When NaCaBi (Pnma) (temperature: 300) is calculated with r²SCAN, the maximum directional lattice thermal conductivity at room temperature from the Boltzmann transport equation with r2SCAN is 1.82 W/m·K, the r2SCAN BTE phonon thermal conductivity κ_ph in the direction of poorest heat conduction at room temperature is 1.64 W/m·K, the lattice thermal conductivity anisotropy ratio κ_max/κ_min at room temperature (BTE, r2SCAN) is 1.12, the Tr(κ_L)/3 of the isotopically pure material at room temperature (BTE, r2SCAN functional) is 1.71 W/m·K, the mean relative spectral width of the phonon modes at room temperature from Boltzmann transport theory at the r²SCAN level is 2.4 % and the Λ at κ_cum/κ_L = 0.5 (r2SCAN phonon BTE, 300 K) is 37.3 nm.
We ran HSE on CaF4Yb (P4/nmm, No. 129) and found that its calculated energy gap is 2.25 eV.
When Cd2Hg4Tm2Zn (C2/m, No. 12) is calculated with r²SCAN, the E_form is -0.28 eV per atom.
When Li2ZrS3 (C2/c) is calculated with r²SCAN, the mean atomic volume is 17.9 Å³ per atom.
When Au3Br6Sc (P312, No. 149) is calculated with r²SCAN, the magnetization M is 0.00 μB/atom.
We ran r²SCAN on O5PTa (Imm2, No. 44) and found that its static k value is 16.2.
When Cr2GeSe4 (C2/m) is calculated with r2SCAN+rVV10, the largest atomic magnetic moment is 2.95 Bohr magnetons, the spontaneous magnetization is 0.47 T and the ferromagnetic stabilization energy relative to the lowest competing magnetic order is 6 meV per magnetic atom.
We ran GGA-PBE on Al4AuPd (P4/mmm, No. 123) and found that its density is 6.30 g/cm3, its energy above the lowest-energy combination of other phases is 10 meV/atom, its cohesive energy is 3.95 eV per atom and its Fermi-level density of states is 0.37 per eV per atom.
We ran HSE on O12PRbS2Sb2 (P-1, No. 2) and found that its calculated energy gap is 5.58 eV.
When GdFeO3-type NaO3Pa is calculated with r²SCAN, the magnetization M is 0.00 μB/atom.
When BiPbRh4Sc2 (P4/mmm, No. 123) is calculated with GGA-PBEsol, the logarithmic average phonon frequency ω_log is 12.4 meV and the product λ⟨ω²⟩ of EPC constant and mean square phonon frequency is 69 meV².
We ran DD-r2SCANH with spin-orbit coupling on INa (Fm-3m, No. 225) and found that its calculated energy gap is 5.82 eV. When INa (Fm-3m) is measured, the band gap is 5.9 eV (300 K, Tl-activated scintillator).
We ran GGA-PBEsol on Zr2B2S (P63/mmc) and found that its line resistivity at 8 nm linewidth and 300 K (square cross-section) is 30.9 μΩ·cm.
We ran HSE on RbCrI3 (C2/c) and found that its calculated energy gap is 2.30 eV.
We ran RPBE on LaPt3 (Pm-3m, No. 221) (compare: elements) and found that its volume calculated with the RPBE functional is 19.44 Å³ per atom and its RPBE formation energy is -0.824 eV per atom. Measurements on it find a volume of 16.91 Å³/atom (diffraction).
We ran G0W0 with spin-orbit coupling on As2ILaO4 (Amm2, No. 38) and found that its calculated energy gap is 3.68 eV.